PBEsol gives Ta<sub>5</sub>VC<sub>6</sub> (C2/m, #12) a shear modulus of 226 GPa and a Young's modulus of 554 GPa.

r2SCAN predicts that a (110)-oriented enargite Cu<sub>3</sub>AsS<sub>4</sub> surface has an ionization potential of 4.98 eV.

r²SCANh predicts that Ag16Be7Ge8VS32 (C2) has a volume of 20.0 Å³/atom.

r2SCAN gives a (100)-oriented Ba<sub>2</sub>PbO<sub>3</sub> surface (P-1, #2) an ionization potential of 4.54 eV.

r2SCAN predicts that a (112)-oriented ZrAg<sub>2</sub>Si<sub>2</sub> surface (I4/mmm, #139) has a work function of 4.53 eV.

HSE06 predicts that Ca3MgV12O32 (C2/m) (remark: the magnetic order is undecided) has a largest atomic moment of 0.77 μB, a magnetisation of 0.07 T and a lead of parallel spins over the best other order of 0.0 meV per magnetic atom.

the study of a defect in DD-RSH-CAM (with r²SCAN+rVV10's lattice and size correction) gives F at an interstitial site in ordered Hg<sub>0.2</sub>Cd<sub>0.8</sub>S (R3m, #160) a defect's donor level by DD-RSH-CAM, below the conduction-band bottom of 1.30 eV, a defect's acceptor level by DD-RSH-CAM, above the valence-band top of 0.72 eV and a defect's deepest level by DD-RSH-CAM, from the nearer band edge of 0.72 eV.

r²SCAN+U gives RaMo(PO<sub>4</sub>)<sub>2</sub> (P-1, #2) a density of 4.82 g/cm³ and an energy above competing phases of -20 meV/atom.

G0W0 from r²SCAN (with r²SCAN's spin-orbit coupling added) gives zinc-blende ZnS a calculated least direct gap by G0W0 with spin-orbit coupling of 3.68 eV and a calculated excess of the least direct gap over the band gap by G0W0 with spin-orbit coupling of 0.00 eV.

r2SCAN predicts that Mg2VO4 (I41/amd) (remark: with most of the surface rearranged) has an elongation of the equilibrium shape of 1.05, a flatness of the equilibrium shape of 1, a share of the equilibrium shape on its main form of face of 68 %, a mean surface energy of the equilibrium shape of 1.02 J/m², a formation energy of a 5 nm particle of -2.718 eV per atom and a share of the equilibrium shape on {001} of 32.3 %.

r2SCAN gives Fe3Ge (Fm-3m) a density of 8.38 g/cm³, an energy above competing phases of 65 meV/atom, a cohesive energy of 4.48 eV/atom and a states at Fermi level of 0.71 per eV per atom.

r2SCAN predicts that a (100)-oriented LiRh<sub>3</sub>Zn<sub>4</sub> surface (I4/mmm, #139) has a work function of 4.49 eV.

r2SCAN gives Ta<sub>3</sub>SiTe<sub>6</sub> (Pnma, #62) a bulk modulus of 30 GPa.

r²SCAN+rVV10 gives wurtzite BeO a formation energy of -3.02 eV/atom. Measurements on it find a formation enthalpy of -610.9 kJ/mol (298 K).

HSE06 predicts that Sr<sub>3</sub>Sn<sub>2</sub>O<sub>7</sub> (Cmcm, #63) has a volume of 14.1 Å³/atom. Measurements on it find a volume of 14.12 Å³/atom (diffraction).

PBEsol predicts that Ba7AlTa16O48 (P1) has a formation energy of -3.00 eV/atom.